Calculated properties

At the HSE level, a neutral Hg interstitial in Ag2HgSe2 [C2/m] (35-atom cell) shows a calculated widest gap near the Fermi level of 0.789 eV and a calculated gap between filled and empty levels of 0.789 eV.
At the GGA-PBEsol level, the neutral point defect Sr_i in PtSrTeO6 [No. 149] (27-atom cell, μ_i = μ_i(pure element)) shows a defect formation energy of -1.66 eV.
According to r²SCAN, C substituting for N (site 1 of 8) in TiMo3N4 [P3m1] (12.5% C) has a density of states within about 0.4 eV of the Fermi level of 0.389 states/eV per atom.
At the GGA-PBEsol level, the (110) surface plane of MoV2Si [No. 40] (slab thickness = 3.8 Å) shows a density of states within about 0.2 eV of the Fermi level of 1.074 states/eV per atom.
According to GGA-PBEsol, the neutral point defect V_Al in Al2LaSi2 [No. 139] (45-atom cell, μ_i = μ_i(pure element)) (remark: doubtful) has a defect formation energy of 0.12 eV.
At the MACE-MPA-0 (machine-learned potential) level, Cd3ZnBe4S2Te6 [No. 42] shows a transverse speed of sound in a polycrystal of 2.007 km/s and an elastic Debye temperature of 226.2 K.
At the r²SCAN level, BiMgCs [No. 129] shows a lowest optical phonon at the zone centre (negative if imaginary) of 46.82 cm⁻¹.
At the MS0 level, VWMoGe6 [Fmm2] shows a density of states within about 0.2 eV of the Fermi level of 0.374 states/eV per atom.
At the r²SCAN level, the point defect Fe_Al in AlGa3Cu4Sc2 [No. 115] (1 out of 4) shows a substitution energy of 1.55 eV.
At the GGA-PBEsol level, InMg2Ba6 [No. 69] shows a bulk modulus of 14 GPa.
At the r²SCAN level, the neutral point defect V_Ga (9-fold site) in Ga8InAg6 [No. 148] (30-atom host supercell) shows a density of states within about 0.4 eV of the Fermi level of 0.293 states/eV per atom.
At the HSE level, PtAgHg3Cu3 [Pmmm] shows a calculated band gap of 0.00 eV.
At the r²SCAN level, K2HfTiS4 [P2/m] shows a density of states within about 0.4 eV of the Fermi level of 0.558 states/eV per atom and an energy of mixing from KHfS2 and KTiS2 in the R-3m structure of -13.37 meV/atom.
At the GGA-PBEsol level, the (100) surface plane of Pt5Ir4 [No. 139] (slab thickness = 4.1 Å) shows a surface energy of 2.60 J/m2.
At the GGA-PBEsol level, the neutral point defect V_Sn (site 1 of 5) in ordered Sn0.4375Ge0.125Si0.4375 [No. 3] (32-atom cell, μ_i = μ_i(pure element)) (remark: doubtful: a label or description may not fit the structure that was computed) shows a defect formation energy of 1.77 eV.
At the vdW-DF2 level, the neutral point defect V_Te (6-fold site) in BiSb2Te4 [No. 166] (28-atom host supercell) shows a density of states within about 0.4 eV of the Fermi level of 0.224 states/eV per atom.
According to HSE12s, Pb substituting for P (site 1 of 5) in BeP2 [C2/c] (1 in 16) (remark: doubtful) has a net spin moment of the cell of 0.000 μB and a largest spin moment on one atom of 0.000 μB.
According to HSE, fluorite CeO2 has a volume of 13.1 Å³/atom. Experimentally, it has a volume of 13.19 Å³/atom (295 K, diffraction).
At the HSE12s level, cubic antiperovskite Ca3GeO shows a calculated widest gap near the Fermi level of 0.478 eV and a calculated gap between filled and empty levels of 0.478 eV. As measured, Ca3GeO (Imma) has a band gap of 0.8 eV (powder, diffuse reflectance).
At the SOGGA level, SnAu4 [No. 87] shows a volume of 17.8 Å³/atom.
According to GGA-PBEsol, the (101) surface plane of Cs2TeCl4I2 [No. 139] (slab thickness = 12.5 Å) has an electron affinity of 3.78 eV.
At the HISS level, Ir4Co5 [I4/mmm] shows a net moment of 1.24 μB/atom.
According to HISS, the (110) surface of Mg2V2O7 [C2/m] (10.1 Å film) (remark: doubtful: it includes the strain energy of another functional's geometry) has a surface energy of 0.55 J/m2.
At the N12 level, the neutral point defect V_In (10-fold site) in In9Ir2Sr [No. 191] (36-atom host supercell) shows a density of states within about 0.4 eV of the Fermi level of 0.330 states/eV per atom.